Compound; Space group; System; Method; Remark; E_f [eV/atom]; measured
HfTiFe3As2; R3m; 1 + 1 superlattice; r2SCAN meta-GGA; -; -0.36; -
orthorhombic Cu4Ge2Se3S3; Pmm2; 2:2 superlattice; r2SCAN meta-GGA; -; -0.35; -
trigonal SiGeS4; P-3m1; 2:2 superlattice; PET-OMAD-S+D3(BJ) (machine-learned potential); -; -0.62; -
In2GaAlAs4; Cm; -; DFT-LDA; -; -0.30; -
monoclinic Bi2Pt4CaBaSb2; Pm; 1:1 superlattice; PET-MAD-S 1.6 (machine-learned potential); -; -0.76; -
cubic ReSTe; F-43m; -; r2SCAN meta-GGA; -; -0.44; -
cubic AgYMg2; F-43m; -; r2SCAN-L; doubtful: it includes the strain energy of another functional's geometry; -0.17; -
hexagonal MgB2; -; -; HSE06 hybrid DFT; doubtful: it includes the strain energy of another functional's geometry; -0.13; formation enthalpy = -55.66 kJ/mol (calorimetry)
orthorhombic NiCoSi; Pnma; -; MACE-MPA-0 (machine-learned potential); -; -0.49; -
tetragonal AlCoSi; P4/nmm; -; PET-OMat-S (machine-learned potential); -; -0.48; -
tetragonal Cu2AuNiPt2Fe2; P-4m2; 1:1 superlattice; SevenNet-l3i5 (machine-learned potential); -; -0.13; -
InSeS; C2/m; -; RPA@r2SCAN; -; -0.63; -